Calculated properties

- monoclinic VBrF2 (#12): r²SCAN+U+rVV10 density 3.89 g/cc, E_compound − E_competing phases 30 meV atom⁻¹
- Y3NiRh2 (Pnma), (101) surface, no spin: r²SCAN E_surf 1.29 J/m2
- Ca4ZnSi7 (P-6m2): r²SCAN magnetic moment 0.00 μ_B/atom
- trigonal MoO2 (#157): HSE06 (remark: without LO-TO splitting) ω_max(Γ) 783 cm-1 [experiment: MoO2 (monoclinic, P21/c): highest zone-centre phonon = 740 cm⁻¹ (film, Raman spectroscopy)]
- orthorhombic FeK2GeO4 (#20): r²SCAN+U maximum local magnetic moment 3.29 μ_B, μ_0M_s 0.00 T, energy by which FM order is favored over the best competing order -1 meV per magnetic atom
- monoclinic Zn4Au3Rb3(101) surface (#11): r²SCAN (remark: perhaps lowered by a distortion) E_surf 0.42 J/m2
- tetragonal ZnHg4As2Br4 (#82): HSE06 calculated smallest direct band-gap energy Eg,dir 2.56 eV
- V3W (Pm-3n): r²SCAN bulk modulus B 219 GPa
- Ti2C (R-3m): Meep, on r²SCAN extinction ratio of the wire grid at 365 nm 28.5 dB, wire-grid transmittance T at λ = 365 nm 65 %
- trigonal MoW3Hg2Se6S2 (#164), temperature: 600, bands: hse06, doping: 19: r²SCAN's bands fitted to HSE06's (with spin-orbit coupling) bandgap of the input band structure (HSE06 with spin-orbit coupling, negative if the bands overlap) 0.67 eV
- hexagonal TaLiSe2 (#194), temperature: 300: Boltzmann equation in PET-MAD, on a structure that the potential relaxed and DFT didn't MLIP-BTE ⟨κ_lat⟩ at 300 K 3.57 W m-1 K-1, BTE-calculated κ_latt in the direction of easiest heat flow at 300 K (ML interatomic potential) 4.67 W m-1 K-1, κL along the lowest-κ direction at 300 K (MLIP, BTE) 1.36 W m-1 K-1, max-to-min anisotropy ratio of the phonon thermal conductivity at 300 K from BTE calculations with a machine-learned force field 3.45, mean lattice contribution to the thermal conductivity at 300 K with all elements monoisotopic (Boltzmann equation, machine-learnt potential) 3.61 W m-1 K-1, mean frequency-normalised phonon linewidth at 300 K from MLIP-based Boltzmann transport 4.38 %
- Ac2HPO2 (Cm): r²SCAN+D4 ΔHf -2.50 eV/atom